Calculations on Ba2CaF6 (space group I4/mmm) with hybrid DFT (HSE06) (remark: doubtful: two programs disagree under PBEsol) yield a c lattice constant of 16.17 Å.
Calculations on UCo2Ge2 (space group I4/mmm) ((001) biaxial strain, ε = +2.4%) with DFT-PBEsol (remark: doubtful) yield a c lattice constant of 9.360 Å, a density of 10.78 g/cm3, a longest Ge bond length in the first coordination shell of 2.445 Å and an out-of-plane strain ε⊥ for the (001) orientation of -2.647 %. Experiment gives unstrained UCo2Ge2 (LT, ThCr2Si2 type, I4/mmm) a = 4.01, c = 9.878 Å.
Calculations on ScZn3AlO6 (space group R3m) (-2.25% biaxial strain in the (11-20) plane) with hybrid DFT (HSE06) yield a c lattice constant of 40.30 Å, a density of 4.981 g/cm3, an average nearest-neighbor distance ⟨dNN⟩ of 1.925 Å, a minimum distance from O to its nearest neighbors of 1.852 Å, a longest O bond length in the first coordination shell of 2.135 Å and an out-of-plane strain ε⊥ for the (11-20) orientation of 2.316 %.
Calculations on 2Ha-TaSe2 (-1.2% axial strain in the [1-100] direction) with r2SCAN+D3(BJ) yield a c lattice constant of 12.99 Å, a density of 8.486 g/cm3, an average nearest-neighbor distance ⟨dNN⟩ of 2.581 Å, a minimum distance from Se to its nearest neighbors of 2.581 Å, a longest Se bond length in the first coordination shell of 2.592 Å and a mean transverse strain ε_trans of 0.263 %. As measured, unstrained TaSe2 (2H, P63/mmc) has a density of 8.669 g/cm³. As measured, unstrained TaSe2 (P63/mmc) has a = 3.437, c = 12.8 Å (powder XRD).
Calculations on V3Al2C2N3 (space group R3m) ((10-10) biaxial strain, ε = -1%) with DFT (r2SCAN) yield a c lattice constant of 35.59 Å, a density of 5.292 g/cm3, an average nearest-neighbor distance ⟨dNN⟩ of 2.019 Å, a minimum distance from C to its nearest neighbors of 2.008 Å, a longest C bond length in the first coordination shell of 2.068 Å and an out-of-plane strain ε⊥ for the (10-10) orientation of 0.549 %.
Calculations on MgZnSe2 (space group R3m) ((10-10) biaxial strain, ε = +0.8%) with hybrid DFT (HSE06) yield a c lattice constant of 40.81 Å, a density of 4.120 g/cm3, an average nearest-neighbor distance ⟨dNN⟩ of 2.509 Å, a minimum distance from Zn to its nearest neighbors of 2.477 Å, a longest Zn bond length in the first coordination shell of 2.514 Å and an out-of-plane strain ε⊥ for the (10-10) orientation of -0.697 %.
With hybrid DFT (HSE06), we obtain for Rb2SnH5F (space group I4mm) (+0.75% axial strain in the [100] direction) a c lattice constant of 9.174 Å, a density of 3.205 g/cm3, an average nearest-neighbor distance ⟨dNN⟩ of 2.126 Å, a minimum distance from F to its nearest neighbors of 2.177 Å, a longest F bond length in the first coordination shell of 2.177 Å and a mean transverse strain ε_trans of -0.230 %.
With DFT (r2SCAN), we obtain for SiO2 (space group I4_1/amd) (+0.5% axial strain in the [100] direction) a c lattice constant of 42.01 Å, a density of 1.665 g/cm3, an average nearest-neighbor distance ⟨dNN⟩ of 1.612 Å, a minimum distance from O to its nearest neighbors of 1.605 Å, a longest O bond length in the first coordination shell of 1.623 Å and a mean transverse strain ε_trans of -0.149 %. When unstrained SiO2 (amorphous, fused quartz fiber) is measured, the density is 2.2 g/cm³.
Calculations on CS2 (space group Cmce) (pressurized to 4 GPa) with r2SCAN+D3(BJ) (remark: doubtful) yield a c lattice constant of 8.485 Å.
Calculations on AgInSe2 (space group P4_2/m) (+0.5% axial strain in the [100] direction) with hybrid DFT (HSE06) yield a c lattice constant of 6.885 Å, a density of 4.100 g/cm3, an average nearest-neighbor distance ⟨dNN⟩ of 2.523 Å, a minimum distance from Ag to its nearest neighbors of 2.491 Å, a longest Ag bond length in the first coordination shell of 2.492 Å and a mean transverse strain ε_trans of -0.048 %. In experiments on unstrained AgInSe2 (chalcopyrite, I-42d), the density is 5.81 g/cm³ (X-ray).
Calculations on Co2AuSn (space group P4/mmm) (-2% biaxial strain in the (100) plane) with DFT-PBEsol yield a c lattice constant of 3.450 Å, a density of 13.11 g/cm3, an average nearest-neighbor distance ⟨dNN⟩ of 2.608 Å, a minimum distance from Au to its nearest neighbors of 2.608 Å, a longest Au bond length in the first coordination shell of 2.822 Å and an out-of-plane strain ε⊥ for the (100) orientation of 1.847 %.
Calculations on Pd3Au2Ga2 (space group C2/m) (-3% axial strain in the [001] direction) with DFT (r2SCAN) yield a c lattice constant of 7.139 Å.
With DFT (r2SCAN), we obtain for Lu2WMo (space group P4mm) ((100) biaxial strain, ε = -3%) a c lattice constant of 7.771 Å, a density of 12.71 g/cm3, an average nearest-neighbor distance ⟨dNN⟩ of 2.817 Å, a minimum distance from Lu to its nearest neighbors of 2.949 Å, a longest Lu bond length in the first coordination shell of 3.533 Å and an out-of-plane strain ε⊥ for the (100) orientation of 1.390 %.
Calculations on AgSc4AlSe8 (space group P-42m) (+2.4% axial strain in the [100] direction) with hybrid DFT (HSE06) yield a c lattice constant of 11.34 Å, a density of 3.796 g/cm3, an average nearest-neighbor distance ⟨dNN⟩ of 2.491 Å, a minimum distance from Ag to its nearest neighbors of 2.677 Å, a longest Ag bond length in the first coordination shell of 2.677 Å and a mean transverse strain ε_trans of -0.972 %.
Calculations on tetra-auricupride (AuCu) ((100) biaxial strain, ε = -4.5%) with DFT (r2SCAN) yield a c lattice constant of 3.397 Å, a density of 15.01 g/cm3, an average nearest-neighbor distance ⟨dNN⟩ of 2.677 Å, a minimum distance from Au to its nearest neighbors of 2.677 Å, a longest Au bond length in the first coordination shell of 3.109 Å and an out-of-plane strain ε⊥ for the (100) orientation of 8.761 %. In the lab, unstrained AuCu (tetra-auricupride, P4/mmm) shows a density of 15.03 g/cm³. In the lab, unstrained AuCu (P4/mmm) shows a = 2.8, c = 3.67 Å (X-ray diffraction).
With hybrid DFT (HSE06), we obtain for Ba2LaTaO6 (space group R-3) ((11-20) biaxial strain, ε = -1%) a c lattice constant of 14.64 Å, a density of 7.207 g/cm3 and an average nearest-neighbor distance ⟨dNN⟩ of 2.173 Å.
Calculations on V5RuGe2 (space group P-4m2) (-1.6% axial strain in the [100] direction) with DFT (r2SCAN) yield a c lattice constant of 4.773 Å, a density of 7.961 g/cm3, an average nearest-neighbor distance ⟨dNN⟩ of 2.407 Å, a minimum distance from Ge to its nearest neighbors of 2.590 Å, a longest Ge bond length in the first coordination shell of 2.700 Å and a mean transverse strain ε_trans of 0.389 %.
Calculations on CO2 (space group P42/mnm) (at 1 GPa) with HSE06+D3 yield a c lattice constant of 4.691 Å, a density of 1.777 g/cm3, an average nearest-neighbor distance ⟨dNN⟩ of 1.161 Å, a minimum distance from C to its nearest neighbors of 1.161 Å and a longest C bond length in the first coordination shell of 1.161 Å. Experiment gives CO2 (solid, Pa-3) at ambient pressure a density of 1.53 g/cm³ (solid).
With r2SCAN+D3(BJ), we obtain for gray As (space group R-3m) (remark: doubtful) a c lattice constant of 10.65 Å. Experimentally, it has a = 3.76, c = 10.55 Å (α (A7), hexagonal axes).
With DFT (r2SCAN), we obtain for RhNiCu3Al5 (space group P4mm) ((100) biaxial strain, ε = +1%) a c lattice constant of 14.58 Å, a density of 6.310 g/cm3, an average nearest-neighbor distance ⟨dNN⟩ of 2.542 Å, a minimum distance from Al to its nearest neighbors of 2.484 Å, a longest Al bond length in the first coordination shell of 3.001 Å and an out-of-plane strain ε⊥ for the (100) orientation of -1.432 %.
Calculations on Mn3N (space group P6_322) ((10-10) biaxial strain, ε = -1.6%) with DFT (r2SCAN) yield a c lattice constant of 4.448 Å, a density of 6.568 g/cm3, an average nearest-neighbor distance ⟨dNN⟩ of 1.946 Å, a minimum distance from N to its nearest neighbors of 1.942 Å, a longest N bond length in the first coordination shell of 1.959 Å and an out-of-plane strain ε⊥ for the (10-10) orientation of 1.121 %.
With DFT-PBEsol, we obtain for Ge5SnS5Se (space group P3m1) ((10-10) biaxial strain, ε = -4.5%) a c lattice constant of 18.47 Å.
With DFT (r2SCAN), we obtain for α-Ta2C (space group P-3m1) (-1.5% biaxial strain in the (10-10) plane) a c lattice constant of 4.871 Å, a density of 15.24 g/cm3, an average nearest-neighbor distance ⟨dNN⟩ of 2.173 Å, a minimum distance from C to its nearest neighbors of 2.173 Å, a longest C bond length in the first coordination shell of 2.197 Å and an out-of-plane strain ε⊥ for the (10-10) orientation of 1.067 %. As measured, unstrained Ta2C (P-3m1) has a = 3.097, c = 4.94 Å and a density of 15.1 g/cm³ (298 K).
Calculations on MgTe (space group P4_2/mnm) (-1% axial strain in the [100] direction) with hybrid DFT (HSE06) yield a c lattice constant of 4.628 Å, a density of 3.594 g/cm3, an average nearest-neighbor distance ⟨dNN⟩ of 2.779 Å, a minimum distance from Mg to its nearest neighbors of 2.779 Å, a longest Mg bond length in the first coordination shell of 2.815 Å and a mean transverse strain ε_trans of 0.403 %. Experiment gives unstrained MgTe (wurtzite, P63mc) a density of 3.85 g/cm³.